Relaxed structures from a DFT study of Mo on Sr's site in SrTiO3 (Pm-3m)

They can include metastable forms and reference structures, such as a clean host or a free molecule. Learned potentials proposed many of the starting structures, and made any amorphous part.

A periodic cell (MoO36Sr11Ti12, atomic moments summing to 1.8 μB), relaxed in r2SCAN with forces of up to 0.19 eV/Å left:
60
Lattice="3.9067 7.8133 3.9067 3.9067 3.9067 -7.8133 -3.9067 7.8133 -3.9067" pbc="T T T"
O 0.013 9.687 -9.612
O 2.011 11.712 -9.622
Mo 3.206 4.604 -7.787
O 2.085 9.644 -7.822
Sr 0.026 11.695 -7.839
O 1.777 13.79 -7.839
O 3.943 5.799 -6.162
O 0.021 9.765 -6.024
O 1.96 11.719 -5.981
O 3.912 13.664 -6.05
Ti 1.97 9.76 -5.901
Ti 1.936 13.66 -5.88
Ti 1.923 5.883 -5.825
Ti 5.897 9.743 -5.814
Ti -1.92 9.751 -5.832
O 3.92 9.79 -5.758
O 0.01 5.812 -5.721
O 1.986 7.812 -5.721
O 0.001 13.662 -5.731
O 1.95 15.602 -5.704
O 5.94 11.704 -5.556
O 1.811 2.097 -3.898
Sr -0.001 3.921 -3.916
O 2.12 5.688 -3.92
Sr 0.011 7.796 -3.909
Sr 3.908 7.82 -3.896
O 5.937 9.504 -3.902
O -1.661 9.674 -3.91
O 1.842 9.886 -3.902
Sr 0.015 11.722 -3.921
Sr 3.824 11.69 -3.907
O 2.083 13.542 -3.916
O 5.673 13.842 -3.929
Sr 3.877 15.652 -3.912
O 5.938 11.684 -2.217
O 0.018 5.86 -2.085
O 1.964 7.803 -2.105
O 3.925 9.777 -2.079
O 0.009 13.608 -2.104
O 2.024 15.612 -2.117
Ti -1.981 5.909 -2.011
Ti -1.92 9.75 -1.999
Ti 5.882 9.732 -1.974
Ti 1.969 9.767 -1.977
Ti 1.962 5.858 -1.94
Ti 1.93 13.704 -1.936
O 1.93 3.896 -1.816
O 0.028 9.766 -1.77
O 1.972 11.699 -1.815
O 0.026 1.847 -1.649
Sr 0.036 3.995 -0.016
O 1.845 6.021 0.014
Sr -0.007 7.797 -0.021
Sr 3.942 7.779 0.018
O 2.15 9.582 0.017
Sr 0.012 11.74 -0.035
O 1.847 13.782 -0.004
O 1.938 3.893 1.801
O 2.012 11.701 1.795
Ti 1.911 9.818 1.875

A periodic cell (MoO36Sr11Ti12, charge +1, atomic moments summing to 2.8 μB), relaxed in r2SCAN with forces of up to 0.12 eV/Å left:
60
Lattice="3.9067 7.8133 3.9067 3.9067 3.9067 -7.8133 -3.9067 7.8133 -3.9067" pbc="T T T"
O 0.02 9.686 -9.613
O 2.011 11.707 -9.637
O 2.088 9.654 -7.815
Sr 0.012 11.692 -7.847
O 1.781 13.78 -7.835
O 3.931 5.752 -6.182
O 0.029 9.761 -6.015
O 1.962 11.721 -5.975
O 3.927 13.659 -6.023
Ti 1.954 9.786 -5.917
Ti 1.896 13.667 -5.883
Ti 1.899 5.911 -5.757
Ti 5.859 9.747 -5.803
Ti -1.927 9.751 -5.836
O 3.924 9.806 -5.755
O 0.043 5.815 -5.726
O 2.005 7.795 -5.743
O 0.006 13.665 -5.727
O 1.957 15.612 -5.726
O 5.975 11.706 -5.557
O 1.811 2.1 -3.905
O 2.13 5.701 -3.928
Sr -0.017 7.815 -3.899
Sr 3.905 7.84 -3.883
O 5.935 9.526 -3.903
O -1.677 9.692 -3.911
O 1.843 9.873 -3.907
Sr 0.002 11.724 -3.919
Sr 3.853 11.715 -3.902
Mo 7.192 12.346 -3.914
O 2.089 13.557 -3.91
O 5.764 13.759 -3.913
Sr 3.891 15.625 -3.919
O 5.995 11.703 -2.248
O 0.024 5.862 -2.082
O 1.973 7.804 -2.094
O 3.93 9.796 -2.069
O 0.012 13.614 -2.094
O 2.041 15.608 -2.1
Ti -2.006 5.926 -2.02
Ti 5.866 9.737 -1.958
Ti -1.929 9.765 -1.999
Ti 1.959 9.775 -2.007
Ti 1.892 13.7 -1.956
Ti 1.923 5.864 -1.898
O 1.939 3.898 -1.832
O 0.021 9.768 -1.781
O 1.975 11.702 -1.83
O 0.035 1.825 -1.652
Sr 0.007 3.957 -0.02
O 1.849 6.018 0.017
Sr -0.028 7.803 -0.033
Sr 3.934 7.792 0.023
O 2.14 9.595 0.021
Sr -0.009 11.745 -0.04
Sr 3.881 11.737 -0.002
O 1.861 13.759 -0.003
O 1.926 3.892 1.822
Ti 1.885 9.827 1.839
O 2.015 11.687 1.83

A periodic cell (MoO36Sr11Ti12, charge +1, atomic moments summing to 2.8 μB), relaxed in r2SCAN with forces of up to 0.17 eV/Å left:
60
Lattice="3.9067 7.8133 3.9067 3.9067 3.9067 -7.8133 -3.9067 7.8133 -3.9067" pbc="T T T"
Ti 1.894 9.819 -9.813
Ti 1.907 13.629 -9.8
O 2.109 7.793 -9.594
O 2.112 15.651 -9.597
Sr 3.892 7.766 -7.816
O 2.001 9.887 -7.795
Sr 0.011 11.721 -7.809
Sr 3.87 11.725 -7.841
O 1.982 13.557 -7.794
Sr 3.888 15.676 -7.822
O 1.846 7.791 -6.012
O 1.851 15.65 -6.011
Ti 1.962 5.829 -5.854
Ti 5.789 9.658 -5.918
Ti 1.913 9.758 -5.912
O 0.009 9.905 -5.888
O -0.006 13.57 -5.868
Ti 1.901 13.682 -5.894
Ti 5.786 13.785 -5.928
O 3.933 6.02 -5.792
O -1.705 7.819 -5.752
O 3.928 9.632 -5.806
Ti -1.956 9.714 -5.835
O 3.927 13.808 -5.814
O 3.929 17.431 -5.771
O 2.081 11.723 -5.745
O 2.051 3.908 -5.602
Mo 7.178 11.717 -4.531
Sr 0.021 11.704 -3.953
O 1.933 5.999 -3.891
Sr -0.006 7.806 -3.885
Sr 3.853 7.797 -3.875
O 1.923 9.655 -3.905
O -1.88 9.932 -3.878
O 5.985 10.07 -3.886
Sr 3.84 11.72 -3.9
O 5.975 13.37 -3.886
O 1.911 13.797 -3.891
Sr 3.854 15.64 -3.892
O 1.896 17.44 -3.88
O 1.801 3.89 -2.062
O 1.802 11.752 -2.058
Ti 1.892 5.83 -1.982
O -2.041 7.817 -2.041
Ti 1.908 9.753 -1.997
O 3.916 9.884 -2.001
O 3.929 13.54 -1.99
Ti 1.964 13.695 -1.955
O 0.011 5.977 -1.916
O 0.013 9.662 -1.906
Ti 5.847 9.808 -1.924
O 2.053 7.823 -1.814
O 0.017 13.977 -1.83
Sr 3.9 7.811 -0.06
O 1.985 5.721 0.029
O 2.002 9.91 0.028
Sr 3.908 11.729 -0.043
O 2.02 13.519 0.031
O 1.857 7.815 1.858
O 3.918 9.475 2.087

A periodic cell (MoO36Sr11Ti12, atomic moments summing to 1.9 μB), relaxed in r2SCAN with forces of up to 0.12 eV/Å left:
60
Lattice="3.9067 7.8133 3.9067 3.9067 3.9067 -7.8133 -3.9067 7.8133 -3.9067" pbc="T T T"
Ti 1.894 9.78 -9.823
Ti 1.895 13.625 -9.823
Sr 3.83 11.725 -7.887
Sr 3.871 7.777 -7.847
O 1.97 9.886 -7.823
Sr 0.003 11.719 -7.835
O 1.949 13.559 -7.826
O 1.801 15.667 -6.053
O 1.799 7.794 -6.03
Ti 1.949 5.827 -5.857
Ti -1.955 9.736 -5.866
Ti 1.915 9.749 -5.91
Ti 5.783 9.678 -5.935
O -0.011 9.917 -5.91
O -0.031 13.567 -5.896
Ti 1.925 13.684 -5.907
O 3.902 6.036 -5.83
O -1.712 7.823 -5.782
O 3.895 9.598 -5.842
O 2.059 11.724 -5.781
O 3.874 13.831 -5.849
O 3.899 17.427 -5.809
O 2.03 3.914 -5.623
Mo 7.067 11.778 -4.648
Sr 0 11.709 -3.969
O 1.913 6.007 -3.918
Sr -0.017 7.81 -3.9
Sr 3.839 7.799 -3.908
O 1.909 9.66 -3.939
O -1.915 9.943 -3.912
O 5.934 10.096 -3.92
Sr 3.783 11.728 -3.904
O 5.897 13.417 -3.903
O 1.891 13.812 -3.927
Sr 3.861 15.633 -3.918
O 1.895 17.429 -3.917
O 1.785 3.885 -2.108
O -2.059 7.82 -2.061
O 1.763 11.76 -2.107
Ti 1.902 5.845 -1.986
O -0.014 9.652 -1.951
Ti 1.904 9.782 -1.98
Ti 5.853 9.815 -1.959
O 3.886 9.9 -2.023
O 3.896 13.525 -2.004
Ti 1.945 13.723 -1.958
O -0.009 5.979 -1.95
O -0.014 14.009 -1.886
O -1.828 3.903 -1.83
O 2.034 7.817 -1.846
O -1.801 11.748 -1.805
Sr 3.907 7.819 -0.117
O 1.96 5.686 -0.014
O 1.97 9.926 -0.035
Sr 3.895 11.728 -0.045
Sr -0.015 11.752 -0.014
O 1.993 13.522 -0.009
O 1.739 7.795 1.731
Ti 1.891 9.808 1.892
O 3.909 9.508 2

A periodic cell (MoO78Sr25Ti26, atomic moments summing to 1.9 μB), relaxed in r2SCAN:
130
Lattice="11.72 3.9067 0 0 11.72 -3.9067 3.9067 0 11.72" pbc="T T T"
O 1.984 7.813 -2.033
Ti 1.912 9.807 -1.968
O 3.916 9.766 -2.005
O 5.881 11.732 -2.027
O 7.812 13.732 -2.049
Ti 9.771 13.675 -1.988
O 5.864 7.811 -1.866
O 7.817 9.737 -1.89
Ti 5.831 9.774 -1.949
Ti 9.745 9.822 -1.949
O 2.004 11.72 -1.821
O 9.722 11.723 -1.771
O 11.719 13.606 -1.841
O 2.216 1.919 0.002
O 5.728 2.044 0.001
Sr 3.891 3.922 0.002
Sr 7.736 3.903 -0.002
Mo 11.059 4.559 -0.005
O 5.988 5.806 0.002
O 1.857 5.96 0.009
O 9.649 5.98 -0.002
Sr 3.877 7.846 -0.001
Sr 7.76 7.867 0.006
Sr 11.724 7.884 -0.006
O 9.824 9.616 0.001
O 2.02 9.672 0.015
O 5.804 9.844 0.007
Sr 3.918 11.701 0.002
Sr 7.78 11.74 0.003
Sr 11.729 11.742 0.005
O 9.658 13.873 -0.021
O 9.869 3.907 1.64
O 11.721 5.759 1.625
O 3.899 5.868 1.85
O 9.742 11.737 1.795
Ti 1.97 1.943 1.902
O 1.907 3.907 1.864
O 5.87 7.812 1.882
O 7.816 9.755 1.892
Ti 9.75 9.826 1.949
Ti 9.746 13.709 1.939
O 11.706 13.676 1.87
Ti 5.853 1.965 1.962
O 5.844 3.923 2.025
Ti 1.929 5.868 1.964
Ti 5.812 5.871 1.96
Ti 1.941 9.782 1.959
O 3.9 9.769 2.033
Ti 5.848 9.777 1.977
O 11.709 9.796 2.027
O 5.854 11.728 2.034
O 3.9 1.968 2.125
O 7.836 5.833 2.096
Ti 9.699 5.942 2.07
O 1.947 7.828 2.093
O 9.801 7.802 2.096
O 5.978 1.895 3.917
O 1.736 2.07 3.891
Sr 3.899 3.918 3.905
Sr 7.749 3.903 3.947
Sr 11.739 3.877 3.869
O 2.031 5.742 3.908
O 9.952 5.71 3.892
O 5.748 5.936 3.904
Sr 3.902 7.825 3.917
Sr 11.72 7.885 3.938
O 5.916 9.707 3.91
O 9.7 9.901 3.894
Sr 3.927 11.694 3.937
Sr 7.801 11.735 3.91
Sr 11.715 11.745 3.916
O 9.868 13.577 3.896
O 13.589 13.864 3.935
Sr 7.755 7.88 3.953
O 1.937 0.013 5.73
O 3.879 1.965 5.691
O 7.821 5.864 5.721
O 9.774 7.815 5.73
O 13.652 11.727 5.696
O 5.845 3.914 5.803
Ti 13.655 5.862 5.792
O 3.907 9.715 5.77
O 11.716 9.773 5.792
O 5.923 11.723 5.761
Ti 9.756 13.687 5.848
Ti 5.826 1.966 5.875
Ti 5.861 5.897 5.858
Ti 9.765 5.873 5.909
O 5.88 7.818 5.934
Ti 5.812 9.824 5.907
O 7.818 9.756 5.918
Ti 9.735 9.788 5.854
Ti 13.667 9.782 5.868
Ti 13.681 13.655 5.896
O 7.793 1.968 5.988
O 9.756 3.922 5.984
O 3.903 5.882 5.952
O 11.717 5.871 6.037
O 13.666 7.817 5.997
O 9.757 11.738 5.951
O 11.718 13.716 5.951
O 5.65 2.028 7.835
Sr 7.786 3.917 7.817
Sr 11.68 3.886 7.785
Sr 3.922 3.969 7.777
O 13.851 5.699 7.826
O 5.962 5.798 7.816
O 9.625 5.979 7.815
Sr 3.936 7.844 7.813
Sr 7.78 7.855 7.818
Sr 11.673 7.878 7.786
O 9.821 9.689 7.81
O 5.827 9.827 7.824
O 13.598 9.924 7.818
Sr 7.801 11.704 7.816
Sr 11.682 11.731 7.807
O 13.702 13.409 7.821
O 7.804 1.993 9.605
O 11.736 5.847 9.617
Ti 13.603 5.937 9.64
O 13.717 7.803 9.611
O 9.771 3.925 9.677
O 3.896 5.899 9.689
Ti 5.871 1.951 9.795
O 5.799 3.909 9.84
Ti 5.838 5.89 9.772
Ti 9.718 5.873 9.779
O 7.81 5.839 9.89
O 3.906 1.847 10.091
O 13.764 3.908 10.081

A periodic cell (MoO78Sr25Ti26, charge +1, atomic moments summing to 2.8 μB), relaxed in r2SCAN:
130
Lattice="11.72 3.9067 0 0 11.72 -3.9067 3.9067 0 11.72" pbc="T T T"
O 1.994 7.807 -2.022
Ti 1.911 9.808 -1.971
O 3.923 9.764 -2.009
Ti 9.743 9.825 -1.951
O 5.886 11.727 -2.031
O 7.818 13.725 -2.044
Ti 9.771 13.68 -1.996
O 5.871 7.805 -1.875
O 7.824 9.734 -1.888
Ti 5.831 9.774 -1.947
O 2.008 11.712 -1.825
O 9.733 11.715 -1.772
O 11.727 13.601 -1.845
O 2.221 1.917 0.002
O 5.738 2.039 -0.004
Sr 3.894 3.923 0.003
Sr 7.742 3.901 -0.002
Mo 11.072 4.55 -0.004
O 5.995 5.8 -0.005
O 1.864 5.944 0.009
O 9.654 5.967 0.002
Sr 3.882 7.842 -0.001
Sr 7.77 7.863 0.005
Sr 11.724 7.884 -0.008
O 9.837 9.616 0.004
O 2.026 9.668 0.013
O 5.807 9.836 0.001
Sr 3.919 11.702 0.003
Sr 7.785 11.74 0.002
Sr 11.728 11.74 0.005
O 9.671 13.861 -0.02
O 9.877 3.898 1.641
O 11.729 5.754 1.626
O 3.908 5.863 1.843
O 1.943 11.726 1.835
O 9.748 11.73 1.798
Ti 1.973 1.943 1.892
O 1.916 3.899 1.871
O 5.877 7.806 1.881
O 7.823 9.751 1.888
Ti 9.751 9.828 1.947
Ti 9.749 13.712 1.939
O 11.713 13.67 1.874
Ti 5.856 1.964 1.964
O 5.849 3.917 2.015
Ti 1.927 5.87 1.962
Ti 5.813 5.87 1.964
Ti 1.945 9.781 1.954
O 3.907 9.765 2.03
Ti 5.851 9.777 1.979
O 11.717 9.791 2.031
O 5.86 11.723 2.025
O 3.908 1.958 2.119
O 7.839 5.829 2.096
Ti 9.7 5.945 2.073
O 1.957 7.822 2.085
O 9.806 7.799 2.095
O 5.978 1.894 3.912
O 1.746 2.059 3.893
Sr 3.901 3.914 3.904
Sr 7.757 3.902 3.945
Sr 11.741 3.879 3.872
O 2.044 5.743 3.907
O 9.956 5.701 3.892
O 5.752 5.922 3.899
Sr 3.902 7.822 3.915
Sr 11.725 7.881 3.934
O 5.927 9.702 3.905
O 9.704 9.893 3.893
Sr 3.927 11.692 3.93
Sr 7.806 11.734 3.907
Sr 11.719 11.743 3.915
O 9.87 13.571 3.894
O 13.598 13.852 3.937
Sr 7.76 7.876 3.953
O 3.887 1.957 5.695
O 7.828 5.857 5.716
O 9.779 7.81 5.728
O 13.66 11.721 5.704
O 5.851 3.907 5.806
Ti 13.657 5.862 5.79
O 3.917 9.71 5.771
O 11.726 9.768 5.787
O 5.926 11.715 5.762
Ti 9.756 13.687 5.848
Ti 5.829 1.967 5.873
Ti 5.862 5.9 5.86
Ti 9.766 5.876 5.91
O 5.887 7.81 5.92
Ti 5.811 9.828 5.907
O 7.827 9.755 5.917
Ti 9.736 9.787 5.854
Ti 13.668 9.782 5.864
O 9.769 11.734 5.95
O 11.725 13.712 5.946
Ti 13.678 13.658 5.891
O 7.799 1.963 5.98
O 9.764 3.915 5.98
O 3.911 5.877 5.955
O 11.723 5.867 6.033
O 13.675 7.811 5.991
O 5.66 2.018 7.834
Sr 7.791 3.917 7.817
Sr 11.688 3.886 7.785
Sr 3.921 3.966 7.776
O 13.859 5.694 7.83
O 5.972 5.798 7.814
O 9.63 5.97 7.809
Sr 3.933 7.84 7.809
Sr 7.783 7.853 7.818
Sr 11.683 7.872 7.787
O 9.83 9.685 7.806
O 5.838 9.805 7.822
O 13.602 9.909 7.819
Sr 7.811 11.704 7.814
Sr 11.688 11.73 7.805
O 13.707 13.403 7.823
O 7.812 1.981 9.606
O 11.742 5.839 9.613
Ti 13.605 5.938 9.64
O 13.725 7.797 9.62
O 9.775 3.918 9.672
O 3.907 5.894 9.685
Ti 5.872 1.956 9.792
O 5.809 3.899 9.833
Ti 5.837 5.894 9.769
Ti 9.721 5.872 9.785
O 7.82 5.834 9.888
O 3.916 1.841 10.095
O 13.776 3.899 10.084

A periodic cell (MoO36Sr11Ti12, charge +1, atomic moments summing to 2.8 μB), relaxed in r2SCAN with forces of up to 0.21 eV/Å left:
60
Lattice="3.9067 7.8133 3.9067 3.9067 3.9067 -7.8133 -3.9067 7.8133 -3.9067" pbc="T T T"
Ti 1.947 9.831 -9.761
Ti 1.989 13.684 -9.701
O -0.051 9.775 -9.556
O 2.074 11.717 -9.514
Sr 0.03 11.741 -7.856
Sr 3.888 7.851 -7.809
O 2.063 9.658 -7.801
Sr 3.934 11.724 -7.777
O 1.694 13.778 -7.815
Sr 3.917 15.681 -7.79
O 3.87 5.508 -6.283
O 5.681 7.756 -5.979
O -0.032 9.666 -5.994
Ti -1.888 9.834 -5.961
O 3.859 13.638 -6.029
Ti 1.989 5.825 -5.917
Ti 2.002 9.778 -5.868
O 1.857 11.714 -5.934
Ti 1.926 13.7 -5.859
O 2.074 7.769 -5.776
O 5.906 11.705 -5.761
Ti 5.824 13.686 -5.833
O 1.948 15.615 -5.757
O -0.066 5.954 -5.653
O 3.874 9.841 -5.727
Mo -3.352 8.198 -4.196
Sr 0.004 3.919 -3.92
O 2.148 5.785 -3.924
O -2.295 6.241 -3.859
Sr 0.089 7.797 -3.912
Sr 3.891 7.864 -3.883
O -1.818 9.495 -3.903
O 5.924 9.639 -3.9
O 1.797 9.855 -3.878
Sr 0.002 11.722 -3.913
Sr 3.913 11.717 -3.922
O 2.072 13.596 -3.868
O 5.545 13.769 -3.904
Sr 3.891 15.642 -3.929
O -0.023 5.805 -2.157
O 3.855 9.713 -2.072
O -0.059 13.53 -2.109
Ti 1.949 5.886 -1.963
O 1.859 7.82 -2.007
Ti 5.896 9.812 -2.014
O 5.653 11.696 -1.968
Ti 1.969 13.654 -1.961
O 1.703 15.629 -2.023
Ti 1.984 9.775 -1.929
O 1.97 3.883 -1.848
O 3.87 5.891 -1.781
O -0.041 9.869 -1.791
O 1.982 11.755 -1.75
O -0.032 1.948 -1.593
O 1.775 5.925 -0.009
Sr 3.885 7.804 -0.032
O 2.106 9.667 0.042
O 5.653 9.829 0.029
O 1.912 11.735 1.823
Ti 1.993 5.886 1.952

A periodic cell (MoO36Sr11Ti12, charge +1, net moment 3 μB), relaxed in HSE06 with forces of up to 0.17 eV/Å left:
60
Lattice="3.9067 7.8133 3.9067 3.9067 3.9067 -7.8133 -3.9067 7.8133 -3.9067" pbc="T T T"
O 2.019 11.696 -9.658
O 0.028 9.683 -9.633
Sr 0 11.699 -7.854
Mo 3.275 4.547 -7.82
O 2.07 9.666 -7.806
O 1.8 13.754 -7.838
O 3.939 5.748 -6.18
O 0.031 9.757 -5.987
O 1.963 11.716 -5.956
O 3.931 13.651 -6.008
Ti 1.95 9.798 -5.933
Ti 1.878 13.671 -5.882
Ti 5.848 9.749 -5.781
Ti -1.927 9.754 -5.826
O 3.931 9.806 -5.772
O 0.052 5.816 -5.737
Ti 1.883 5.928 -5.745
O 2.008 7.794 -5.747
O 0.013 13.664 -5.748
O 1.961 15.609 -5.749
O 5.985 11.699 -5.552
O 1.835 2.082 -3.907
O 2.116 5.716 -3.933
Sr -0.018 7.821 -3.894
Sr 3.907 7.839 -3.875
O 5.922 9.521 -3.906
O -1.685 9.705 -3.909
O 1.872 9.856 -3.901
Sr 0.005 11.722 -3.919
Sr 3.85 11.732 -3.901
O 2.069 13.572 -3.911
O 5.768 13.765 -3.912
Sr 3.886 15.626 -3.92
O 5.998 11.696 -2.252
O 0.035 5.86 -2.053
O 1.98 7.802 -2.072
O 3.937 9.793 -2.051
O 0.023 13.605 -2.07
O 2.043 15.604 -2.085
Ti -2.018 5.935 -2.039
Ti 5.858 9.736 -1.964
Ti -1.934 9.768 -2.008
Ti 1.958 9.779 -2.026
Ti 1.877 13.705 -1.958
Ti 1.911 5.868 -1.879
O 1.945 3.897 -1.846
O 0.024 9.761 -1.815
O 1.976 11.694 -1.848
O 0.042 1.827 -1.655
Sr -0.002 3.959 -0.018
O 1.874 6 0.017
Sr -0.034 7.806 -0.039
Sr 3.926 7.804 0.027
O 2.121 9.609 0.026
Sr -0.019 11.732 -0.047
Sr 3.878 11.745 -0.004
O 1.901 13.724 -0.003
O 1.932 3.889 1.84
Ti 1.87 9.843 1.83
O 2.016 11.68 1.834

A periodic cell (MoO36Sr11Ti12, net moment 2 μB), relaxed in HSE06 with forces of up to 0.16 eV/Å left:
60
Lattice="3.9067 7.8133 3.9067 3.9067 3.9067 -7.8133 -3.9067 7.8133 -3.9067" pbc="T T T"
O 0.016 9.679 -9.628
O 2.001 11.701 -9.647
O 2.057 9.659 -7.819
Sr 0.003 11.693 -7.836
O 1.806 13.765 -7.835
Mo 3.189 4.632 -7.728
O 3.962 5.813 -6.12
O 0.017 9.77 -6
O 1.965 11.725 -5.962
O 3.936 13.649 -6.039
Ti 1.941 5.866 -5.861
Ti 1.965 9.738 -5.93
Ti 1.902 13.645 -5.883
O -0.012 5.803 -5.751
Ti -1.935 9.751 -5.82
O 3.927 9.809 -5.781
Ti 5.899 9.769 -5.816
O 0.012 13.659 -5.751
O 1.997 7.842 -5.735
O 1.958 15.596 -5.727
O 5.972 11.709 -5.502
Sr -0.002 3.934 -3.933
O 2.09 5.713 -3.887
O -2.018 5.926 -3.905
Sr 0.022 7.79 -3.931
Sr 3.919 7.821 -3.91
O 5.91 9.512 -3.903
O -1.663 9.686 -3.902
O 1.858 9.875 -3.893
Sr 0.008 11.732 -3.919
Sr 3.826 11.704 -3.927
O 2.066 13.556 -3.923
O 5.689 13.85 -3.943
Sr 3.872 15.642 -3.917
O 5.944 11.664 -2.19
O 1.976 7.801 -2.082
O 3.928 9.768 -2.063
O 0.018 13.601 -2.077
O 2.028 15.608 -2.095
Ti -2.003 5.943 -2.033
O 0.015 5.857 -2.041
Ti 1.937 5.865 -1.972
Ti 5.863 9.714 -1.978
Ti -1.908 9.771 -2.003
Ti 1.968 9.774 -2.022
Ti 1.944 13.712 -1.943
O 1.933 3.889 -1.823
O 0.034 9.747 -1.778
O 1.967 11.68 -1.823
O 0.027 1.843 -1.596
Sr -0.016 11.755 -0.056
Sr 0.032 4.007 -0.033
O 1.881 6.021 0.03
Sr -0.019 7.788 -0.044
Sr 3.941 7.773 0.026
O 2.158 9.579 0.035
O 5.721 9.881 0.014
O 1.951 3.887 1.829
Ti 1.884 9.848 1.825
O 2.015 11.683 1.793

A periodic cell (MoO36Sr11Ti12, charge +1, net moment 3 μB), relaxed in DD-RSH-CAM with forces of up to 0.16 eV/Å left:
60
Lattice="3.9067 7.8133 3.9067 3.9067 3.9067 -7.8133 -3.9067 7.8133 -3.9067" pbc="T T T"
O 0.03 9.688 -9.652
O 2.016 11.692 -9.677
Sr -0.009 11.701 -7.854
O 2.054 9.681 -7.797
O 1.814 13.737 -7.838
O 3.939 5.746 -6.179
O 0.034 9.759 -5.971
O 3.935 13.652 -5.994
Ti 1.952 9.799 -5.921
O 1.961 11.715 -5.939
Ti 1.887 13.672 -5.878
O 0.052 5.815 -5.757
Ti 1.881 5.933 -5.755
O 2.003 7.793 -5.762
Ti 5.85 9.746 -5.79
Ti -1.924 9.755 -5.826
O 3.937 9.805 -5.79
O 0.021 13.662 -5.766
O 1.958 15.61 -5.767
O 5.986 11.696 -5.557
O 1.85 2.066 -3.911
O 2.098 5.726 -3.942
O -1.979 5.89 -3.904
Sr -0.026 7.828 -3.893
Sr 3.902 7.836 -3.878
O 5.904 9.535 -3.91
O -1.704 9.718 -3.911
O 1.887 9.839 -3.892
Sr 0.004 11.723 -3.912
Sr 3.838 11.733 -3.905
Mo 7.185 12.355 -3.916
O 2.055 13.588 -3.908
O 5.778 13.754 -3.914
Sr 3.874 15.637 -3.919
O 5.996 11.698 -2.253
O 1.981 7.801 -2.058
O 0.026 13.607 -2.052
O 2.038 15.604 -2.07
Ti -2.014 5.929 -2.032
O 0.04 5.857 -2.032
Ti 5.861 9.739 -1.97
Ti -1.935 9.765 -2.007
Ti 1.959 9.778 -2.017
O 3.94 9.79 -2.038
Ti 1.878 13.707 -1.95
O 1.945 3.894 -1.858
Ti 1.92 5.866 -1.886
O 1.98 11.695 -1.865
O 0.024 9.76 -1.827
O 0.043 1.827 -1.658
Sr -0.024 11.738 -0.052
Sr -0.003 3.969 -0.017
O 1.893 5.987 0.009
Sr -0.039 7.808 -0.046
Sr 3.923 7.808 0.028
O 2.11 9.624 0.032
Sr 3.875 11.746 -0.002
Ti 1.87 9.843 1.837
O 1.932 3.882 1.853
O 2.014 11.679 1.854

A periodic cell (MoO36Sr11Ti12, net moment 2 μB), relaxed in DD-RSH-CAM:
60
Lattice="3.9067 7.8133 3.9067 3.9067 3.9067 -7.8133 -3.9067 7.8133 -3.9067" pbc="T T T"
O 2.006 11.695 -9.659
O 0.019 9.679 -9.639
Mo 3.218 4.602 -7.772
O 2.051 9.68 -7.816
Sr 0.004 11.691 -7.837
O 1.803 13.753 -7.841
O 3.967 5.78 -6.155
O 0.018 9.774 -5.989
O 1.958 11.733 -5.953
O 3.934 13.654 -6.028
Ti 1.972 9.748 -5.921
Ti 1.896 13.65 -5.878
O -0.031 5.797 -5.76
Ti 1.923 5.889 -5.832
Ti -1.92 9.753 -5.817
O 3.927 9.818 -5.787
O 2.006 7.867 -5.745
O 0.01 13.659 -5.748
O 1.956 15.598 -5.746
O 5.975 11.712 -5.521
O 5.722 13.812 -3.956
O 1.83 2.067 -3.895
O 2.088 5.713 -3.851
O -2.003 5.91 -3.903
Sr 0.021 7.794 -3.929
Sr 3.921 7.833 -3.896
O 5.906 9.514 -3.903
O -1.671 9.69 -3.903
O 1.87 9.87 -3.889
Sr 0.009 11.73 -3.915
Sr 3.823 11.709 -3.922
O 2.052 13.57 -3.922
Sr 3.871 15.643 -3.921
O 5.968 11.655 -2.225
O 1.969 7.804 -2.061
O 3.926 9.776 -2.05
O 0.013 13.597 -2.062
O 2.029 15.608 -2.088
Ti -1.998 5.935 -2.028
O 0.018 5.858 -2.025
Ti 1.941 5.863 -1.966
Ti 5.865 9.723 -1.983
Ti -1.917 9.763 -2.006
Ti 1.964 9.773 -2.012
Ti 1.945 13.708 -1.94
O 1.932 3.888 -1.819
O 0.029 9.748 -1.801
O 1.957 11.681 -1.84
O 0.028 1.842 -1.616
Sr -0.016 11.754 -0.059
Sr 0.029 4.005 -0.028
O 1.885 6.006 0.043
Sr -0.025 7.788 -0.047
Sr 3.935 7.782 0.027
O 2.135 9.601 0.034
Sr 3.893 11.748 -0.023
O 1.946 3.885 1.842
Ti 1.874 9.852 1.827
O 2.013 11.682 1.811
Ti 1.991 5.855 1.992
